Computed values

DFT (r2SCAN) predicts that Hf$_3$Ti$_3$Ge$_2$Si (P$\bar{6}$2m, No. 189) has an average volume per atom of 17.5 Å^3/atom.
DFT (r2SCAN) gives TiIr (Cmcm, No. 63) an average volume per atom of 15.3 Å^3/atom. Experimentally, TiIr (P4/mmm) has a volume of 14.74 Å³/atom (diffraction).
DFT (r2SCAN) gives YFe$_2$Al$_9$ (I4$_1$/amd, No. 141) an average volume per atom of 15.7 Å^3/atom.
r²SCAN+rVV10 gives Ba$_3$La$_2$YTe$_6$ (C2/m, No. 12) an average volume per atom of 36.7 Å^3/atom.
DFT (r2SCAN) predicts that Y3RhPd (P-1) has an average volume per atom of 24.1 Å^3/atom.
DFT (r2SCAN) gives ZrNi$_9$Zn$_2$ (R$\bar{3}$m, No. 166) an average volume per atom of 12.1 Å^3/atom.
DFT (r2SCAN) predicts that Sr3Rh2Ga2 (Pbcm) has an average volume per atom of 24.9 Å^3/atom.
DFT (r2SCAN) gives VCrB$_3$ (Cmcm, No. 63) an average volume per atom of 8.2 Å^3/atom.
r²SCAN+U gives Na$_4$Ni$_5$O$_{10}$ (P$\bar{1}$, No. 2) an average volume per atom of 10.2 Å^3/atom.
r²SCAN+rVV10 gives SrAgBiCl$_6$ (P$\bar{3}$1c, No. 163) an average volume per atom of 28.2 Å^3/atom.
r²SCAN+rVV10 predicts that AsP (C2/m) has an average volume per atom of 23.5 Å^3/atom.
DFT (r2SCAN) gives YCo$_2$Ge$_4$ (Pnma, No. 62) an average volume per atom of 15.5 Å^3/atom.
DFT (r2SCAN) predicts that CaYCuTeS$_2$ (Cmcm, No. 63) has an average volume per atom of 24.5 Å^3/atom.
DFT (r2SCAN) predicts that YZr$_3$ (Pmmn, No. 59) has an average volume per atom of 25.4 Å^3/atom.
DFT (r2SCAN) predicts that CsIrNbO$_6$ (Imma, No. 74) has an average volume per atom of 15.4 Å^3/atom.
r²SCAN+rVV10 predicts that C$_2$H$_{18}$N$_8$O$_8$P$_2$ (P$\bar{1}$, No. 2) has an average volume per atom of 8.4 Å^3/atom.